Ba3Mn2O7 (Imm2, #44) was studied in PBEsol, where its density of states within about 0.4 eV of the Fermi energy equals 0.207 states/eV per atom, its degree of spin polarisation around EF equals 96.65 % and its max. atomic spin moment ms equals 2.625 μB.
C6H4BrNO2 (P1, #1) (at 2 GPa) was studied in rVV10 (remark: doubtful), where its mh* (harmonic average over directions) equals 2.256 m0.
Within HSE06+D3(BJ), C14H12N2Se4 (P-1, #2) (at 2 GPa) is found to have a calculated minimum direct energy gap of 1.176 eV.
Within sX-LDA, Cd3SbCl3 (Pm-3m) is found to have a calculated band-gap energy of 0.00 eV.
Within PBEsol+DMFT, trinickel aluminide (I4/mmm, #139) is found to have a maximum PM-phase persistent d-shell moment of 0.206 μB, a maximum equal-time d-shell moment of 1.012 μB and a QP mass enhancement of 1.648.
RhCo6Pt (P4/mmm, #123) ((100) biaxial strain, ε = -4.5%) was studied in MACE-MPA-0 (machine-learned potential), where its strain energy equals 57.47 meV per atom and its mean in-plane stress (negative in compression) equals -18.37 GPa.
Li7TaO6 (R3) (+1% biaxial strain in the (10-10) plane) was studied in PBEsol (remark: doubtful), where its me* equals 2.40 m0.
Within PET-OMAD-S (machine-learned potential), PbSi4 (Imm2, #44) is found to have a bulk modulus of 68 GPa.
Within SCC-DFTB+LJ (tight binding), C28H15N5 (P-1) (at 1.5 GPa) is found to have a calculated minimum direct energy gap of 0.234 eV.
Measurements on Ti (P63/mmc) find a volume of 17.66 Å³/atom (diffraction). titanium (R-3m, #166) was studied in SevenNet-0 (machine-learned potential), where its atomic volume equals 17.4 Å^3/atom.
Within PET-OMat-S (machine-learned potential), AuNi3Sn3 (Cm, #8) is found to have an isotropic shear modulus μ (Hill approximation) of 36.28 GPa, an aggregate Young's modulus Y (VRH) of 97.45 GPa, a Poisson's ratio (Hill) of 0.343, a speed of sound (longitudinal, polycrystalline) of 3.938 km/s, a transverse elastic wave velocity in the polycrystal of 1.925 km/s and a θD^el of 247.2 K.
Mn4FePt3 (Pmmm, #47) was studied in PBEsol, where its E_form equals -0.10 eV per atom.
V2ZrS4Te2 (P-3m1, #164) was studied in r²SCAN+rVV10, where its E_form equals -1.13 eV per atom.
Ti2V2CN3 (Cmmm, #65) was studied in MVS, where its density of states within about 0.2 eV of the Fermi energy equals 0.488 states/eV per atom.
Within r²SCAN+rVV10, Ge3Sn2C3 (P-6m2) is found to have an E_form of 1.75 eV per atom.
Li2SiSe3 (Cc) was studied in HSE06 (remark: doubtful), where its mh* (harmonic average over directions) equals 0.669 m0.
Within PET-OMat-S (machine-learned potential), hexagonal gadolinia (P-3m1, #164) (under +5.4% shear between [11-20] and [1-100]) is found to have a strain energy of 5.834 meV per atom and a τ of 2.477 GPa.
Zr6RuSe (P-1, #2) was studied in PBEsol (remark: without LO-TO splitting), where its highest-frequency Γ mode without LO–TO splitting equals 319 1/cm.
HfMnSe4 (C2/m, #12) was studied in r2SCAN (remark: doubtful: it includes the strain energy of another functional's geometry), where its E_form equals -1.06 eV per atom.
Within r2SCAN, Ni5In2Bi (I4/mmm) is found to have an atomic volume of 14.6 Å^3/atom.
Rh2ZnPdBi8 (I4/mmm, #139) was studied in rev-vdW-DF2, where its density of states within about 0.4 eV of the Fermi energy equals 0.368 states/eV per atom.
Within PET-OMat-S (machine-learned potential), CoMn2TiO6 (R3) is found to have a lowest zone-center optical phonon frequency (negative if imaginary) of 134.1 1/cm.
Experimentally, BaSi2 (orthorhombic BaSi2 type, Pnma) has a band gap of 1.3 eV (300 K, indirect). barium disilicide (P4332, #212) was studied in rSCAN (remark: doubtful: the gap is so narrow that the bands may be crossed or inverted), where its calculated band-gap energy equals 0.12 eV.
Within SevenNet-l3i5 (machine-learned potential), MnNi3Se2S2 (Cmm2, #35) (remark: without LO-TO splitting) is found to have a highest-frequency Γ mode without LO–TO splitting of 363 1/cm.